Simulation summary

Formula & Symmetry & System & lab value & Functional & Remark & Result \\
\hline
triclinic ordered AgInSe₁.₂₅S₀.₇₅ & P1, #1 & - & - & HSE & - & volume 26.9 A^3/atom \\
cubic TiAg intermetallic & Pm-3m, #221 & - & TiAg (P4/mmm): volume 17.17 Å³/atom (diffraction) & GGA-PBEsol & - & volume 16.9 A^3/atom \\
tetragonal Ca₃AsBrCl₂ & P4/mmm, #123 & - & - & BEEF-vdW & - & c13 12.94 GPa; c33 84.70 GPa; c44 19.61 GPa; Poisson's ratio (Hill) 0.219; longitudinal wave velocity of the polycrystalline aggregate 4.891 km s⁻¹; S-wave velocity of the polycrystalline material 2.933 km s⁻¹ \\
Sr3Ru2O7 & I4/mmm & -2% biaxial strain in the (110) plane & - & PBEsol+DMFT & - & maximum dynamically screened moment of a d shell in the paramagnetic state 1.204 μ_B; largest unscreened (instantaneous) d-shell local moment 1.829 μ_B; quasiparticle mass renormalization 2.702 \\
C4H20B4I2N2O6 & P-1 & at 3 GPa & - & HSE06+D3(BJ) & - & computed minimum direct band gap 4.315 eV; Voigt–Reuss–Hill shear modulus 10.10 GPa; E_Hill 27.02 GPa; Poisson's ratio (Hill) 0.338 \\
tetragonal manganese palladium arsenide (MnPd₅As) & P4/mmm, #123 & spins 120° spiral & - & LDA & - & magnetization M 0.00 Bohr magnetons per atom \\
rhombohedral tantalum niobium tungsten carbide (TaNbW₂C₃) & R3m, #160 & - & - & PET-OMat-S (machine-learned potential) & - & Voigt–Reuss–Hill shear modulus 104.0 GPa; E_Hill 278.2 GPa; c11 462.3 GPa; c12 171.7 GPa; c13 217.9 GPa; c33 428.4 GPa \\
rhombohedral bismuth ferrite (BiFeO₃) & R3c, #161 & - & ordered moment 4.11 μB (rhombohedrally distorted perovskite, single crystal, for Fe) & GGA-PBEsol & not the ground state & DOS within ~0.2 eV of EF 0.619 states/eV per atom; spin polarization around the Fermi energy -64.72 %; highest spin moment of any atom 2.795 μ_B \\
tetragonal Sr₂CaPBi & P4/mmm, #123 & at 3 GPa & - & HSE & - & computed VBM–CBM gap 0.45 eV \\
BaSb5O8 & P4/m & - & - & GGA-PBEsol & without LO-TO splitting & top zone-centre optical mode 650 cm⁻¹ \\
orthorhombic lutetium rhodium boride (Lu₂Rh₅B₄) & Fmmm, #69 & - & - & SOGGA11 & - & DOS within ~0.4 eV of EF 0.323 states/eV per atom \\
hexagonal Hf₄AlC₂As & P-6m2, #187 & - & - & SCAN & - & computed VBM–CBM gap 0.00 eV \\
rhombohedral ordered Mg₀.₂₅Cd₀.₇₅Te & R3m, #160 & - & - & vdW-DF-C09 & - & hole effective mass (harmonic mean over directions) 0.209 m_0 \\
orthorhombic ordered MgS₀.₂₅Se₀.₅Te₀.₂₅ & Pmm2, #25 & at 2 GPa & - & GGA-PBEsol & - & computed VBM–CBM gap 1.93 eV \\
cubic potassium vanadium bromide (KVBr₆) & F-43m, #216 & - & - & GW (G0W0 from r²SCAN) & - & computed minimum direct band gap 1.891 eV; median optical transition energy 3.567 eV \\
Cu2GeSe3 & Cmc21 & - & Cu2GeSe3 (Cc): formation enthalpy -170 kJ/mol, or -0.3 eV per atom (at 298 K, by electromotive force measurements) & GGA-PBEsol & - & enthalpy of formation -0.22 eV per atom \\
La2Fe2Ag & Cmmm & - & - & PBEsol+DMFT & - & maximum dynamically screened moment of a d shell in the paramagnetic state 0.841 μ_B; largest unscreened (instantaneous) d-shell local moment 1.971 μ_B; quasiparticle mass renormalization 1.908 \\
In5PSb4 & I-4 & at 3 GPa & - & r²SCAN & - & bulk modulus B 61 GPa \\
orthorhombic niobium molybdenum oxide (Nb₂MoO₈) & Cmm2, #35 & - & - & HSE & - & unit cell dimension a 3.759 Å; b lattice parameter 20.48 Å; c-axis length 3.954 Å; calculated density 4.471 g/cc; longest Nb bond length in the first coordination shell 2.208 Å \\
tetragonal AgAuZnSiS₄ & I-4, #82 & +2% biaxial strain in the (001) plane, other dimensions held & - & GGA-PBEsol & - & electron band mass 0.13 m_0 \\
FeCoPI & - & sheet, +3% biaxial strain in its plane & - & LDA & doubtful & E_vac − EF 3.33 eV \\
β-gallium(II) sulfide & P6₃/mmc, #194 & at 2 GPa & GaS (P63/mmc) at ambient pressure: smallest direct gap 2.8 eV (298 K, approximate one-photon absorption edge) & r²SCAN+D3(BJ) & - & computed minimum direct band gap 2.182 eV \\
orthorhombic barium zirconium titanium oxide (Ba₃ZrTi₂O₉) & Cmmm, #65 & at 6 GPa & - & WC & - & hole effective mass (harmonic mean over directions) 1.259 m_0 \\
Ba4RhP & C2/m & -0.8% biaxial strain in the (001) plane & - & GGA-PBEsol & - & computed VBM–CBM gap 0.00 eV \\
hexagonal FeNi₇ intermetallic & P-6m2, #187 & - & - & BEEF-vdW & - & magnetization M 0.86 Bohr magnetons per atom \\
tetragonal ordered Si₀.₅Sn₀.₅ & I-4m2, #119 & - & - & GGA-PBEsol & - & volume 21.0 A^3/atom \\
tetragonal gold aluminum sulfide (AuAlS₂) & P4₂/m, #84 & - & - & GGA-PBEsol & doubtful: it relaxed to a cell whose proportions differ from the given one's by over 8% & c13 8.66 GPa; c33 72.94 GPa; c44 6.30 GPa; Poisson's ratio (Hill) 0.248; longitudinal wave velocity of the polycrystalline aggregate 2.221 km s⁻¹; S-wave velocity of the polycrystalline material 1.286 km s⁻¹ \\
tetragonal Sc₄ZrTaCo₆ intermetallic & I4/mmm, #139 & - & - & HSE12s & - & DOS within ~0.4 eV of EF 0.422 states/eV per atom; spin polarization around the Fermi energy 17.42 %; highest spin moment of any atom 1.812 μ_B \\
cubic TiCo₃ intermetallic & Pm-3m, #221 & on the lattice of ZrCo3 & - & GGA-PBEsol & - & nearest-neighbor distance averaged over all atoms 2.606 Å; mean Ti-site bond distance (CN = 12) 2.606 Å \\
trigonal lithium rhenium chloride (Li₂ReCl₆) & P-31m, #162 & - & - & rVV10 & not the ground state & lowest zone-center optical phonon frequency (negative if imaginary) 86.43 cm⁻¹ \\
dimorphite (As4S3) & Pnma & +0.5% biaxial strain in the (001) plane & - & HSE06+D3 & - & computed minimum direct band gap 2.985 eV; strain energy 0.031 meV per atom; mean in-plane normal stress in the tension-positive convention 0.061 GPa \\
rhombohedral hafnium bismuth arsenide (Hf₂BiAs) & R-3m, #166 & - & - & r²SCAN & - & bulk modulus B 107 GPa \\